At the Stillinger-Weber (force field) level, Hg2Zn3S3Se2 (R3m) shows a bulk modulus of 73 GPa.

At the HSE06 hybrid DFT level, Ag3TiF7 (R3m) (+2% uniaxial strain along [11-20]) shows a calculated band gap of 3.36 eV.

According to Tersoff (force field), bromellite (beryllium oxide) (pressure: 4 GPa) has a volume of 7.3 Å³ per atom. When BeO (P63mc) at ambient pressure is measured, the volume is 6.90 Å³/atom (diffraction).

At the DFT (PBEsol) level, La6TlIn3 (Pmm2) shows a formation energy of -0.42 eV per atom.

At the r²SCAN+rVV10 level, MgIr2Sn2 (P-3m1) (-1.5% isotropic strain within the (11-20) plane) shows a density of states within about 0.2 eV of the Fermi level of 0.381 states/eV per atom.

According to DFT-LDA, Zr2Ga (I4/mmm) has a density of states within about 0.2 eV of the Fermi level of 0.962 states/eV per atom and a mean Fermi velocity of 3.504 10⁵ m/s.

At the HSE06 hybrid DFT level, NbW2AlN4 (P3m1) shows a calculated band gap of 0.00 eV.

At the PET-OMat-S (machine-learned potential) level, La3LuCo4Si4 (I4mm) shows an elastic Debye temperature of 331.9 K.

At the r2SCAN meta-GGA level, Ti4CuZn (P4/mmm) shows a resistivity from phonons at 300 K (in the basal plane) of 51.14 μΩ cm, a resistivity from phonons at 300 K (along c) of 74.37 μΩ cm, an electron-phonon coupling constant λ of 0.452 and an electrons' mean free path at 300 K of 3.231 nm.

According to DFT (PBEsol), FeWB4 (Immm) has a formation energy of -0.11 eV per atom.

According to DFT (PBEsol), AlGaN2 (P4/mmm) (1 + 1 superlattice) has a volume of 8.9 Å³ per atom.

At the r2SCAN meta-GGA level, Mn2FeIn (F-43m) (remark: not the ground state) shows a net magnetic moment of 2.55 μB per atom.

According to r2SCAN meta-GGA, BaSrBiF (P4/nmm) has a density of 5.683 g/cm³, a mean distance to the nearest neighbour of 3.041 Å, a lattice constant a of 5.164 Å, a lattice constant c of 9.926 Å and a mean distance from the Sr site to its 8 nearest neighbours of 3.490 Å.

According to HSE06 hybrid DFT, Zr2TiC3 (I4/mmm) has a calculated band gap of 0.00 eV.

At the r2SCAN meta-GGA level, zinc zirconate (ZnZrO3) (R3c) (remark: doubtful) shows a hole mass (harmonic mean over directions) of 2.998 m_e.

According to r2SCAN meta-GGA, TaNiSi (F-43m) (remark: without LO-TO splitting) has a highest zone-center phonon frequency of 306 cm⁻¹.

According to DFT-LDA, LiZrSe2 (P-3m1) has a density of states within about 0.2 eV of the Fermi level of 0.380 states/eV per atom and a mean Fermi velocity of 5.497 10⁵ m/s.

At the rVV10 level, Cu2ZrCl6 (R-3) shows a lowest optical phonon at the zone centre (negative if imaginary) of 50.92 cm⁻¹.

According to DFT (PBEsol), Ga2AlN2As (P3m1) has a lowest optical phonon at the zone centre (negative if imaginary) of 39.25 cm⁻¹.

According to LAK, Ba2IrO4 (I4/mmm) (-0.5% biaxial strain in the (110) plane) has a density of states within about 0.2 eV of the Fermi level of 0.502 states/eV per atom.

At the r²SCAN+rVV10 level, FeCoS2 (P-4m2) shows a calculated band gap of 0.00 eV.

According to vdW-DF2, LuIn2Al (P4/mmm) has a lowest optical phonon at the zone centre (negative if imaginary) of 68.72 cm⁻¹.

According to r2SCAN meta-GGA, LiNaMoS4 (I-4) has a volume of 28.5 Å³ per atom.

At the DFT (PBEsol) level, HfIr2Ga (I4/mmm) shows a density of states within about 0.2 eV of the Fermi level of 0.226 states/eV per atom and a mean Fermi velocity of 8.738 10⁵ m/s.